Calculated properties

NiZnOS (#186) by r2SCAN meta-GGA -> atomic volume 14 Å3/atom
CuCsCl3 (#12) by r2SCAN+rVV10 -> atomic volume 26 Å3/atom; vs measured: CuCsCl3 (P6122): volume 26.94 Å³/atom (diffraction)
Ag5YSr2S6 (#12) by r2SCAN meta-GGA -> atomic volume 22 Å3/atom
Sn4AuCu3Sr2 (#115) by r2SCAN meta-GGA -> atomic volume 23 Å3/atom
AlInAu2La (#129) by r2SCAN meta-GGA -> atomic volume 22 Å3/atom
Rh6SrP4 (#187) by r2SCAN meta-GGA -> atomic volume 14 Å3/atom
CoCrSe2 (Pmm2) by r2SCAN+rVV10 -> atomic volume 21 Å3/atom
H2Se (#57) by r2SCAN+rVV10 -> atomic volume 16 Å3/atom
La2Zn3Ga5 (P-4m2) by r2SCAN meta-GGA -> atomic volume 20 Å3/atom
pyrochlore Mn2Gd2O7 by r2SCAN+U -> atomic volume 11 Å3/atom
Cu2Pt5Pd5 (#12) by r2SCAN meta-GGA -> atomic volume 15 Å3/atom
La3Zn2Al4 (C2/m) by r2SCAN meta-GGA -> atomic volume 24 Å3/atom
Zn2Au4CuY (#166) by r2SCAN meta-GGA -> atomic volume 18 Å3/atom
NaH2I3 (Cmc21) by r2SCAN+rVV10 -> atomic volume 31 Å3/atom
C8H2O3Br2 (#2) by r2SCAN+rVV10 -> atomic volume 14 Å3/atom; vs measured: volume 14.32 Å³/atom (297 K, diffraction)
Co2Ti3Sc2 (#12) by r2SCAN meta-GGA -> atomic volume 17 Å3/atom
NbTa2Sc3C6 (#12) by r2SCAN meta-GGA -> atomic volume 12 Å3/atom
Ga4Rh3Ru (#123) by r2SCAN meta-GGA -> atomic volume 13 Å3/atom
WRhP2 (P63/mmc) by r2SCAN meta-GGA -> atomic volume 14 Å3/atom
RuP4 (#15) by r2SCAN meta-GGA -> atomic volume 16 Å3/atom; vs measured: RuP4 (P-1): volume 15.44 Å³/atom (diffraction)
C16H9N3O2S2 (P21) by r2SCAN+rVV10 -> atomic volume 11 Å3/atom
Th2Ni17-type Co17Lu2 by r2SCAN meta-GGA -> atomic volume 12 Å3/atom
GaInSc4N2 (#187) by r2SCAN meta-GGA -> atomic volume 16 Å3/atom
Sn2Ba5Te2 (#64) by r2SCAN+rVV10 -> atomic volume 41 Å3/atom
GaPd14Rh (#38) by r2SCAN meta-GGA -> atomic volume 15 Å3/atom
ZrVAl (Amm2) by r2SCAN meta-GGA -> atomic volume 18 Å3/atom
La5GeTe4 (#87) by r2SCAN+rVV10 -> atomic volume 33 Å3/atom
Na2LiPS4 (I-42m) by r2SCAN meta-GGA -> atomic volume 20 Å3/atom
Ga2BaAs2O7 (#155) by r2SCAN meta-GGA -> atomic volume 17 Å3/atom
Rh4SiB (#15) by r2SCAN meta-GGA -> atomic volume 13 Å3/atom
Mn2Rb3H9 (#167) by r2SCAN meta-GGA -> atomic volume 16 Å3/atom
CuGe2Te4 (#111) by r2SCAN+rVV10 -> atomic volume 29 Å3/atom